{"formula": "CoPt₁₂Li₃", "sg": "No. 123", "xc": "MACE-MPA-0 (machine-learned potential)", "cell volume per atom [Å³/atom]": 14.5}
{"formula": "LaPtAlO6", "sg": "P312", "case": "-1% biaxial strain in the (10-10) plane", "xc": "PBEsol", "cell volume per atom [Å³/atom]": 12.7}
{"formula": "TaSn₃SSe₇", "sg": "No. 156", "case": "-0.5% biaxial strain in the (0001) plane", "xc": "HSE06+D3(BJ)", "cell volume per atom [Å³/atom]": 23.0}
{"formula": "FeIr₂", "sg": "No. 69", "xc": "PET-OMat-S (machine-learned potential)", "cell volume per atom [Å³/atom]": 13.2}
{"formula": "Pb₅CdSe₃Te₃", "sg": "No. 156", "xc": "GFN1-xTB (tight binding)", "cell volume per atom [Å³/atom]": 27.8}
{"formula": "Ti₃V₃MoMn", "sg": "No. 148", "xc": "r2SCAN", "cell volume per atom [Å³/atom]": 14.5}
{"formula": "Sc₂Al₂B₃N₇", "sg": "No. 44", "xc": "r2SCAN", "cell volume per atom [Å³/atom]": 9.3}
{"formula": "LaZr", "sg": "Pm-3m", "xc": "HSE06", "cell volume per atom [Å³/atom]": 28.8}
{"formula": "NiAuIn₃", "sg": "No. 10", "xc": "r2SCAN", "cell volume per atom [Å³/atom]": 20.0}
{"formula": "Mn₄C", "sg": "No. 221", "xc": "r2SCAN", "cell volume per atom [Å³/atom]": 12.2}
{"formula": "TaMnAl₂", "sg": "No. 123", "xc": "r2SCAN", "remark": "doubtful: it relaxed to a cell whose proportions differ from the given one's by over 8%", "cell volume per atom [Å³/atom]": 15.3}
{"formula": "rock-salt SnS", "sg": "Fm-3m", "case": "at 3 GPa", "xc": "HSE06", "cell volume per atom [Å³/atom]": 23.2, "experiment": "SnS (Fm-3m) at ambient pressure: volume 24.39 Å³/atom (diffraction)"}
{"formula": "CuZn2P2O8", "sg": "P-1", "xc": "r2SCAN", "cell volume per atom [Å³/atom]": 11.1}
{"formula": "Ni₂CuIn", "sg": "No. 123", "xc": "PBEsol", "cell volume per atom [Å³/atom]": 12.8}
{"formula": "Nb₂PtAl₃", "sg": "No. 166", "xc": "PBEsol", "cell volume per atom [Å³/atom]": 15.4}
{"formula": "Hg₂Be₃S₄Se", "sg": "No. 119", "xc": "PBEsol", "cell volume per atom [Å³/atom]": 18.7}
{"formula": "AgAlGeS4", "sg": "P1", "xc": "PBEsol", "remark": "doubtful: it relaxed to a cell whose proportions differ from the given one's by over 8%", "cell volume per atom [Å³/atom]": 21.8}
{"formula": "Cd₄ZnS₅", "sg": "No. 160", "case": "+0.8% biaxial strain in the (0001) plane", "xc": "PBEsol", "cell volume per atom [Å³/atom]": 23.9}
{"formula": "Ga₂Sc₃N₅", "sg": "No. 139", "xc": "HSE06", "cell volume per atom [Å³/atom]": 10.7}
{"formula": "Bi4S3Te3", "sg": "Cm", "xc": "r2SCAN+D3(BJ)", "cell volume per atom [Å³/atom]": 30.2}
{"formula": "WNb3S7Te", "sg": "Pm", "case": "at 1.5 GPa", "xc": "r2SCAN+rVV10", "cell volume per atom [Å³/atom]": 19.7}
{"formula": "PbP₂O₆", "sg": "No. 162", "case": "at 7.5 GPa", "xc": "MACE-MPA-0 (machine-learned potential)", "cell volume per atom [Å³/atom]": 10.7, "experiment": "PbP2O6 (P21/c) at ambient pressure: volume 13.91 Å³/atom (diffraction)"}
{"formula": "SrP", "sg": "Fm-3m", "xc": "PET-OMAD-S (machine-learned potential)", "cell volume per atom [Å³/atom]": 28.9, "experiment": "SrP (P-62m): volume 28.14 Å³/atom (diffraction)"}
{"formula": "Pd₃In₄", "sg": "No. 12", "xc": "SevenNet-0 (machine-learned potential)", "cell volume per atom [Å³/atom]": 21.5}